Calculated properties

HSE06 run on zinc tungsten nitride Zn3WN4 (Pmn21, No. 31) finished: computed E_g (direct) = 4.06 eV, computed band gap in the presence of spin-orbit coupling = 3.83 eV; vs experimental value: band gap = 4.0 eV (powder, diffuse reflectance)
r2SCAN run on intermetallic ErNiIn (P-62m, No. 189) finished: rigidity modulus = 34 GPa, Young's modulus = 92 GPa
r2SCAN+rVV10 run on yttrium scandium bismuth oxide YScBiO (P4/nmm, No. 129) finished: mean specific surface energy of the Wulff polyhedron = 0.80 J/m², surface area fraction of the dominant form on the equilibrium crystal shape = 49 %, equilibrium morphology flatness = 1.098, elongation of the Wulff polyhedron = 1, sphericity of the Wulff shape = 0.94, formation energy E_f of 5 nm NPs = -1.798 eV atom⁻¹
r2SCAN run on ruthenium germanide Ru2Ge3 (Pbcn, No. 60), B interstitial (remark: may include the filling of a band, for that concentration alone, with the framework broken) finished: binding energy of an extra boron atom to the host lattice = -3.10 eV